## Al4Co3Rh (space group P4/mmm, #123), neutral cobalt vacancy (site 1 of 2), 32-atom supercell
SOGGA11 results
remark: doubtful
electronic DOS in a window of about ±0.4 eV centered on the Fermi energy: 0.457 states/eV per atom
spin polarization ratio near the Fermi energy: 0.61 %
total magnetization of the cell: 0.236 μB

## WMo3ReS10 (space group Cm), sheet, 2 layers
r2SCAN+D3(BJ)-ATM results
electronic DOS in a window of about ±0.2 eV centered on the Fermi energy: 0.285 states/eV per atom

## PtSSe, I substituting for Se in a sheet, 1 in 12
AM05 results
remark: doubtful: it includes the strain energy of another functional's geometry
substitution energy E_sub: 1.10 eV

## ZrTiSe4 (space group P2/m), N substituting for Se (next to 2 Ti and 1 Zr), 1 in 16
optB86b-vdW results
remark: doubtful: it includes the strain energy of another functional's geometry
substitution energy E_sub: 0.38 eV

## AgNaF2 (space group P6_3/mmc, #194)
TM results
theoretical largest E_g near the Fermi energy: 1.455 eV
theoretical energy gap between occupied and unoccupied states: 1.455 eV

## Pb11SnAgCuNi6 (space group Pm, #6)
DFT (LDA) results
remark: doubtful: it includes the strain energy of another functional's geometry
formation enthalpy: 0.19 eV per atom

## InAuZr (space group F-43m, #216)
DFT-PBEsol results
formation enthalpy: -0.53 eV per atom

## TiVCN (space group R3m, #160)
DFT-PBEsol results
electronic DOS in a window of about ±0.4 eV centered on the Fermi energy: 0.486 states/eV per atom

## CeKSiS4 (space group P2_1/m, #11)
DFT-r2SCAN results
theoretical largest E_g near the Fermi energy: 1.267 eV
theoretical energy gap between occupied and unoccupied states: 0.873 eV
experiment: optical gap 2.68 eV (powder, diffuse reflectance)

## SnInAu (space group P6_3mc, #186)
DFT-PBEsol results
electronic DOS in a window of about ±0.4 eV centered on the Fermi energy: 0.400 states/eV per atom

## In2S3 (indium sulfide) (space group Fddd, #70), (010) slab, thickness t = 10.7 Å
mBEEF results
ionization energy: 6.45 eV

## GaBP2 (space group Pmc2_1, #26), arsenic atom occupying a phosphorus lattice site (site 2 of 2), 1/16 substitution
mBEEF results
theoretical largest E_g near the Fermi energy: 0.670 eV
theoretical energy gap between occupied and unoccupied states: 0.670 eV

## HfP2O6F2 (space group P-3m1, #164), two-dimensional structure, 2 monolayers
r2SCAN+D3(BJ)-ATM results
ionization energy: 8.31 eV

## Ru2BaO6(11-20) slab (space group P-31m, #162), thickness t = 5.3 Å
PBEsol+DMFT results
highest long-lived on-site d-electron moment in the paramagnetic (PM) phase: 0.179 μB
largest instantaneous d-electron local moment: 1.538 μB

## As2Se3 (arsenic triselenide) (space group C2/m, #12), titanium atom occupying an arsenic lattice site (6-fold site), with 4.17% titanium
r2SCAN+rVV10 results
remark: doubtful: a missing or small moment may come from starting with too little spin, or none
theoretical energy gap between occupied and unoccupied states: 0.000 eV

## PdCo2Fe3 (space group P4/mmm, #123)
PET-OMat-S (machine-learned potential) results
G_VRH: 68.65 GPa
isotropic Young's modulus in the Voigt–Reuss–Hill (VRH) scheme: 181.9 GPa
c11: 231.9 GPa
c12: 126.8 GPa
c13: 152.3 GPa
c33: 239.0 GPa

## FeBi2 (space group I4/mcm), (101) surface, 6.5 Å film
PBEsol+DMFT results
theoretical E_gap: 0.00 eV

## ordered MoReS2.5Te1.5 (space group Pm, #6)
MGGAC results
electronic DOS in a window of about ±0.4 eV centered on the Fermi energy: 0.395 states/eV per atom

## PbSnInFe3 (space group Amm2, #38)
DFT-r2SCAN results
volume: 19.1 A^3/atom

## BiSn4La3 (space group I4/mcm, #140), magnesium atom occupying a tin lattice site, 1/16 substitution
r2SCAN+SOC results
remark: doubtful: it includes the strain energy of another functional's geometry
substitution energy E_sub: 0.21 eV

## Sn3NiPd2La3 (space group P31m, #157), gallium atom occupying a tin lattice site, 1/9 substitution
PET-OMAD-S (machine-learned potential) results
substitution energy E_sub: 0.40 eV

## Co5Se8(001) slab (space group F-43m, #216), thickness t = 4.8 Å
r2SCAN-L results
vacuum work function: 4.98 eV

## PtCoO2 (space group R-3m), Zr substituting for Pt, 1 in 7
DFT-PBEsol results
electronic DOS in a window of about ±0.4 eV centered on the Fermi energy: 0.354 states/eV per atom

## Cd4ZnS5, (010) film, about 10 Å thick ({110} on the underlying cubic axes), with Se for the outermost S
HSEsol results
electron affinity: 3.97 eV

## Fe3Mn(110) slab (space group P4/mmm, #123), thickness t = 7.8 Å
WC results
electronic DOS in a window of about ±0.2 eV centered on the Fermi energy: 1.184 states/eV per atom
spin polarization ratio near the Fermi energy: 18.27 %
largest local spin magnetic moment μ_spin: 2.432 μB

## In9La2Ca (space group P4/mmm, #123), neutral indium vacancy (site 3 of 4), 24-atom supercell, elemental reference states
DFT-r2SCAN results
formation enthalpy: 1.12 eV

## BaNbNiAs2 (space group I-4m2), neutral Ba vacancy, 25-atom cell, from the pure elements
MACE-MPA-0 (machine-learned potential) results
formation enthalpy: 2.39 eV

## InSiTe3 (space group P-31m, #162)
r2SCAN+rVV10 results
theoretical E_gap: 0.64 eV

## Sn3Pt2(10-11) slab (space group R-3c, #167), thickness t = 11.1 Å
SG4 results
vacuum work function: 4.27 eV

## IrHf2(001) slab (space group I4/mmm, #139), thickness t = 5.2 Å
DFT-r2SCAN results
electronic DOS in a window of about ±0.2 eV centered on the Fermi energy: 0.779 states/eV per atom

## Al9CaSr2 (space group R-3m, #166), yttrium atom occupying a strontium lattice site, 1/8 substitution
DFT-HSE06 results
substitution energy E_sub: -0.69 eV

## ZrS2 (space group Fd-3m), (001) surface, 10.3 Å film
HISS results
electron affinity: 4.98 eV